Calculated properties

## CeIrCoSi2 (#5)
MACE-MPA-0 (machine-learned potential) results
transverse acoustic velocity v_T in polycrystalline form: 2.919 km s⁻¹
θ_D from elastic constants: 382.2 K

## TiCu2Al (#123)
DFT-PBEsol results
transverse acoustic velocity v_T in polycrystalline form: 3.241 km s⁻¹
θ_D from elastic constants: 454.0 K

## PuFe3B2 (#191)
DFT-PBEsol results
remark: doubtful
transverse acoustic velocity v_T in polycrystalline form: 3.311 km s⁻¹
θ_D from elastic constants: 501.6 K

## In2BP2As (#8)
DFT-PBEsol results
transverse acoustic velocity v_T in polycrystalline form: 2.880 km s⁻¹
θ_D from elastic constants: 348.1 K

## CaCoNiGe2 (#131)
DFT-PBEsol results
transverse acoustic velocity v_T in polycrystalline form: 2.920 km s⁻¹
θ_D from elastic constants: 385.2 K

## Cs2InH4F (P4/mmm)
DFT-PBEsol results
transverse acoustic velocity v_T in polycrystalline form: 1.627 km s⁻¹
θ_D from elastic constants: 192.4 K

## niobium diselenide (#205)
rev-vdW-DF2 results
transverse acoustic velocity v_T in polycrystalline form: 2.085 km s⁻¹
θ_D from elastic constants: 251.4 K
measured: NbSe2 (layered hexagonal, P63/mmc): Debye temperature = 224 K (single crystal, calorimetric, specific heat)

## NpOs2Si2 (#139)
DFT-PBEsol results
transverse acoustic velocity v_T in polycrystalline form: 2.184 km s⁻¹
θ_D from elastic constants: 288.6 K